Computed values

Calculations on Ti2SiGe (Pmmm) (+1.5% shear strain between [001] and [100]) with LAK yield a near-Fermi-level density of states (DOS, window half-width ≈ 0.2 eV) of 0.517 states/eV per atom, a mean carrier speed at the Fermi energy of 4.023 10⁵ m/s, a total energy per atom referenced to zero strain of 0.752 meV per atom and a τ of 1.029 GPa.
Calculations on GeHfO3 (P4mm) with PBEsol yield a strong-absorption edge at α = 10 × 10⁴ cm⁻¹ of 3.255 eV, a R at 589 nm of 21.50 %, a 589 nm refractive index of 2.729, a 589 nm extinction coefficient of 0.000 and a 193 nm extinction coefficient of 1.851.
Calculations on MgPd5Ag2 (I4/mmm) with PET-MAD-S 1.6 (machine-learned potential) yield a Voigt–Reuss–Hill shear modulus of 36.84 GPa, a Young's modulus (Voigt–Reuss–Hill average) of 100.4 GPa, an elastic stiffness constant C11 of 149.8 GPa, an elastic stiffness constant C12 of 94.48 GPa, an elastic stiffness constant C13 of 117.6 GPa and an elastic stiffness constant C33 of 145.0 GPa.
With HSE06, we obtain for MgAg2SnTe4 (Aem2) a calculated band-gap energy of 0.83 eV.
Calculations on GaSiO3 (P-31m) with PBEsol yield an ε(0) of 8.1.
With PET-MAD-S 1.6 (machine-learned potential), we obtain for Mg2SiO4 (P-3m1) a volume of 10.4 Å³ per atom. In the lab, Mg2SiO4 (Pnma) shows a volume of 10.34 Å³/atom (diffraction).
With LDA, we obtain for MgTaCoAu (P4mm) (using the MgTaPtAu cell parameters) a near-Fermi-level density of states (DOS, window half-width ≈ 0.2 eV) of 0.778 states/eV per atom and a mean carrier speed at the Fermi energy of 3.175 10⁵ m/s.
With r2SCAN-L, we obtain for PtCo3Ga4 (R3) (no spin) a near-Fermi-level density of states (DOS, window half-width ≈ 0.4 eV) of 0.835 states/eV per atom.
With AK13, we obtain for Ba3ZrTi2O9 (Amm2) ((001) biaxial strain, ε = -1%) an electron effective mass of 0.85 m_0.
With LDA, we obtain for MnPd4 (P-1) (+0.5% uniaxial strain along [010]) a near-Fermi-level density of states (DOS, window half-width ≈ 0.4 eV) of 1.125 states/eV per atom and a largest local magnetic moment (spin contribution) of 3.814 Bohr magnetons.
With HSE06, we obtain for Ca2TeF2 (P-3m1) ((11-20) biaxial strain, ε = -1.5%) a calculated minimum direct energy gap of 2.477 eV, a total energy per atom referenced to zero strain of 2.915 meV per atom and a half-trace of the in-plane stress tensor (compression negative) of -1.501 GPa.
With PBEsol, we obtain for K2GeBr6 (I4/m) (using the K2GeCl6 cell parameters) a calculated band-gap energy of 0.61 eV.